Simulation summary

ZnLa$_{2}$ (space group C2/c) by HSE06 -> calculated band gap 0.00 eV
Ba$_{2}$ZnAgN (space group P4/mmm) by HSE06 -> calculated band gap 0.00 eV
wurtzite indium antimonide, +1.5% [0001] uniaxial strain, lateral dimensions fixed by HSE06 -> calculated band gap 0.22 eV; vs lab value: unstrained InSb (F-43m): band gap = 0.16 eV
RbIn$_{2}$TlSe$_{4}$ (space group P-6m2), (10-10) biaxial strain, ε = +2% by WC -> calculated band gap 0.69 eV
La$_{3}$BiO$_{3}$ (space group C2/m) by HSE06 -> calculated band gap 1.07 eV
Zn$_{3}$In$_{2}$Se$_{6}$ (space group R3) by GW (G₀W₀@HSE06) -> calculated band gap 2.24 eV
W5Nb4 (space group C2/m) by PBEsol -> calculated band gap 0.00 eV
Mg6SSe5 (space group C2/m) by LDA -> calculated band gap 1.63 eV
Cd$_{2}$SSe (space group P-4m2) by evGW@r2SCAN -> calculated band gap 1.93 eV
In$_{3}$GaP$_{3}$As (space group Amm2), (001) biaxial strain, ε = +1% by HSE06 -> calculated band gap 1.13 eV
KGaGeSe$_{4}$ (space group I-4) by AK13 -> calculated band gap 2.97 eV; vs lab value: KGaGeSe4 (monoclinic): band gap = 2.32 eV
MgCaO$_{2}$ (space group R-3m) by PBEsol -> calculated band gap 4.37 eV
infinite-layer SrCuO2 (space group P4/mmm) by HSE06 -> calculated band gap 0.00 eV; vs lab value: SrCuO2 (Cmcm): band gap = 1.42 eV (single crystal, 300 K, polarized absorption)
NaZrS$_{2}$ (space group R-3m) by HSE06 -> calculated band gap 0.00 eV
B$_{2}$Cl$_{3}$I$_{3}$ (space group Pm), 1.5 GPa by evGW0@r2SCAN -> calculated band gap 5.40 eV
ScCoNiB$_{2}$ (space group I-4m2), in the unit cell of YCoNiB$_{2}$ by HSE06 -> calculated band gap 0.00 eV
ZnSi (space group Pnma) by HSE06 -> calculated band gap 0.00 eV
HfTaNbAu (space group F-43m) by LDA -> calculated band gap 0.00 eV
L11 PtCu by BEEF-vdW -> calculated band gap 0.00 eV
HfSSe (space group Pmn21) by HSE06+D3(BJ) -> calculated band gap 1.50 eV
Ti$_{2}$N$_{2}$O (space group I4/mmm), in the unit cell of Zr$_{2}$N$_{2}$O by HSE06 -> calculated band gap 1.84 eV
CaAl$_{2}$C$_{2}$ (space group P-3m1), (0001) biaxial strain, ε = -2.4% by rSCAN -> calculated band gap 1.06 eV
InP (indium phosphide), (110) biaxial strain, ε = -2% by r2SCAN0 -> calculated band gap 2.49 eV; vs lab value: unstrained InP (F-43m): band gap = 1.35 eV (300 K)
NbAlN2 (space group I41/amd) by r2SCAN+rVV10 -> calculated band gap 0.00 eV